We ran HSE06 on Ir3Zn4 in R-3m and found that its bulk modulus is 171 GPa.
When Be2Cd3Se3Te2 in R3m is calculated with PET-OMat-S (machine-learned potential), the bulk modulus is 45 GPa.
We ran PBEsol on Al₄CoCdO₈ in #216 and found that its bulk modulus is 195 GPa.
We ran SevenNet-l3i5 (machine-learned potential) on WMgZn₂O₆ in #14 and found that its bulk modulus is 140 GPa.
When PtRaCl₆ in #166 is calculated with PET-MAD-S 1.6 (machine-learned potential), the bulk modulus is 23 GPa.
When SnZrBa₂O₆ in #123 is calculated with MACE-MPA-0 (machine-learned potential), the bulk modulus is 141 GPa.
We ran PET-OMat-S (machine-learned potential) on Zn₂Ca₆N in #225 and found that its bulk modulus is 31 GPa.
We ran rVV10 on Sn₂Re₂S₇Se in #156 and found that its bulk modulus is 43 GPa.
We ran MACE-MPA-0 (machine-learned potential) on Ti₃Se₅ in #15 and found that its bulk modulus is 52 GPa.
We ran rev-vdW-DF2 on SnSe in #186 and found that its bulk modulus is 28 GPa. In experiments on SnSe (Pnma), the bulk modulus is 31 GPa (isothermal).
When B4NP2As in Pm is calculated with GFN1-xTB (tight binding), the bulk modulus is 187 GPa.
We ran r2SCAN on K2ScH5 in P4/mmm (on the lattice of K2AlH5) and found that its bulk modulus is 35 GPa.
When MoVB in #63 is calculated with PET-OMat-S (machine-learned potential), the bulk modulus is 255 GPa.
We ran CHGNet 0.3.0 (machine-learned potential) on triple perovskite Nb₂NiBa₃O₉ and found that its bulk modulus is 122 GPa.
When ScAsO₃ in #160 is calculated with PBEsol0+SOC, the bulk modulus is 98 GPa.
When C7H8O2Te in P-1 is calculated with MACE-MPA-0+D3(BJ) (machine-learned potential) (remark: doubtful: it relaxed to a cell whose proportions differ from the given one's by over 8%), the bulk modulus is 14 GPa.
When SrLiP in P63/mmc (on the lattice of SrLiAs) is calculated with optPBE-vdW, the bulk modulus is 33 GPa.
We ran r2SCAN on SnIn₂BaO₆ in #148 and found that its bulk modulus is 92 GPa.
We ran SevenNet-l3i5 (machine-learned potential) on Mg7NiO8 in P4/mmm and found that its bulk modulus is 155 GPa.
When Ba4CaO5 in I4/m is calculated with r2SCAN, the bulk modulus is 78 GPa.
We ran MACE-MPA-0 (machine-learned potential) on AlIrZrBe in #216 and found that its bulk modulus is 180 GPa.
We ran PBEsol on In₄Mn₂Sc in #139 and found that its bulk modulus is 72 GPa.
When AlB2-type WB₂ is calculated with optB88-vdW, the bulk modulus is 314 GPa. Experimentally, WB2 (P63/mmc) has a bulk modulus of 349 GPa (powder, ultrasonic).
We ran SevenNet-l3i5 (machine-learned potential) on ScTe₂ in #71 and found that its bulk modulus is 43 GPa.
We ran PBEsol on Ba₂NaRbP₂ in #115 and found that its bulk modulus is 27 GPa.
We ran PET-OMat-S (machine-learned potential) on YPtMn in Pmma (remark: not the ground state; doubtful: it relaxed to a cell whose proportions differ from the given one's by over 8%) and found that its bulk modulus is 67 GPa.
We ran PET-OMat-S (machine-learned potential) on Al₆Zn₂HfLu₃ in #160 and found that its bulk modulus is 89 GPa.
We ran MACE-MPA-0 (machine-learned potential) on Ni₅Co in #65 and found that its bulk modulus is 218 GPa.
We ran SevenNet-0 (machine-learned potential) on Pb₃Ag₇ in #12 and found that its bulk modulus is 53 GPa.
We ran PET-OMat-S (machine-learned potential) on Ru2CoAgAl6 in Amm2 and found that its bulk modulus is 146 GPa.
When GaZnTi in #194 is calculated with HSE12s, the bulk modulus is 121 GPa.
When Ag₄CuPd₅ in #123 is calculated with PET-OMat-S (machine-learned potential), the bulk modulus is 126 GPa.